Computed values

At the PET-OMat-S (machine-learned potential) level, Ga<sub>2</sub>PBr in #156 (remark: doubtful: it includes the strain energy of another functional's geometry) shows a formation enthalpy of -0.2 eV atom⁻¹.
According to MACE-MPA-0 (machine-learned potential), KZnAs in #194 has a volume of 28 A^3/atom. Measurements on KZnAs (P63/mmc) find a volume of 26.43 Å³/atom (diffraction).
According to DFT-PBE, a sheet of Al2InGaTeSe3 (+2% biaxial strain in its plane) has a computed smallest direct gap of 1.897 eV.
According to DFT-PBEsol, cubic strontium fluoride (ε<sub>biax</sub> = -1% in the (110) plane) has a static k value of 7. As measured, SrF2 (Fm-3m) has a static permittivity of 6.46 (at 300 K, by the method of substitution, on single crystals).
At the HSE06@PBE level, Ba<sub>3</sub>HfZr<sub>2</sub>O<sub>9</sub> in #65 (ε<sub>biax</sub> = -3% in the (001) plane) shows a computed smallest direct gap of 5.289 eV.
According to DFT-PBE, IrNi<sub>3</sub>Ge<sub>2</sub>Si<sub>2</sub> in #6 has a volume of 14 A^3/atom.
According to WC, WMo5 in P2/m has an average DOS within approximately ±0.2 eV of the Fermi level of 0.587 states/eV per atom.
At the DFT-PBEsol level, orthorhombic perovskite lanthanum yttrium oxide (remark: doubtful) shows a m<sub>h</sub>* (harmonic average over directions) of 1.696 mₑ.
At the DFT-PBEsol level, Mg<sub>6</sub>CoNi<sub>2</sub> in #3 (ε<sub>biax</sub> = +2% in the (001) plane) shows a maximum first-shell Co–neighbour separation r<sub>max</sub> of 2.700 Å and a strain along the (001) plane normal of -1.691 %.
At the PBE0 level, In<sub>2</sub>SbAs in #115 shows a computed smallest direct gap of 0.745 eV. In experiments on InAs0.50Sb0.50 (alloy, zinc blende, F-43m), the band gap is 0.11 eV (film, 5 K, magneto-infrared transmission).
At the PET-OMAD-S (machine-learned potential) level, Zr<sub>4</sub>CAs<sub>4</sub> in #139 (remark: without LO-TO splitting) shows a top zone-centre optical mode of 330 cm-1.
At the DFT-PBE level, PdNiGe in #156 (ε<sub>biax</sub> = +1.6% in the (0001) plane) shows a volume of 14 A^3/atom.
At the PET-OMAD-S (machine-learned potential) level, Zr<sub>5</sub>Al<sub>2</sub>C<sub>3</sub> in #166 shows a compression modulus of 124 GPa.
According to vdW-DF2, CuAu-I ordered InGaAs<sub>2</sub> has an energy relative to the P3m1 phase of -22.36 meV per atom.
At the DFT-PBEsol level, LiCaMg<sub>2</sub> in #123 (ε<sub>biax</sub> = +2.4% in the (001) plane) shows an average DOS within approximately ±0.2 eV of the Fermi level of 0.570 states/eV per atom and an average in-plane stress (tensile positive) of 0.902 GPa.
At the PBE+U level, Ca<sub>2</sub>FeP<sub>2</sub>O<sub>8</sub> in #12 shows a volume of 14 A^3/atom.
At the PBE+U level, AgVO<sub>2</sub>F<sub>2</sub> in #11 shows a formation enthalpy of -2.1 eV atom⁻¹.
At the PW91 level, MgSb<sub>2</sub>O<sub>5</sub> in #63 shows a volume of 15 A^3/atom.
According to DFT-PBE, Mn<sub>2</sub>AlO<sub>4</sub> in #74 (+1.5% equibiaxial strain in (001), other strain components zero) has a largest local spin magnetic moment μ<sub>spin</sub> of 3.590 μB, an energy difference ΔE with respect to the unstrained lattice of 5.250 meV per atom and an average in-plane stress (tensile positive) of 5.093 GPa.
According to DFT-PBE, MgCdTe2 in P-4m2 has a volume of 35 A^3/atom.
According to PBE+D3(BJ), VMoSe<sub>3</sub>S in #156 (pressure: 1 GPa) has a total magnetic moment per atom of 0.1 μB per atom.
At the DFT (LDA) level, PX-phase lead titanium oxide shows a m<sub>h</sub>* (harmonic average over directions) of 1.288 mₑ.
At the PBE+U level, Y<sub>2</sub>ZnCrO<sub>6</sub> in #14 shows a total magnetic moment per atom of 0.2 μB per atom.
At the HSE06@PBE level, LiAgGeO<sub>3</sub> in #25 (uniaxial strain ε = +0.5% along [001]) shows a computed VBM–CBM gap of 1.9 eV.